B1 InP(110), film 3.9 angstroms in thickness by revPBE -> vacuum work function 4.52 eV; vs expt.: InP (F-43m): work function = 4.65 eV ((110) face)
CaSi2, (11-20) film, about 10 Å thick by GGA-PBEsol -> vacuum work function 4.00 eV
SnBiSbTe4, neutral antisite Bi on the Sn sublattice in a sheet, 28-site supercell by GGA-PBEsol (remark: doubtful) -> vacuum work function 4.19 eV
trigonal CoPtCu(11-20) (P3m1), film 5.3 angstroms in thickness by GGA-PBE -> vacuum work function 4.64 eV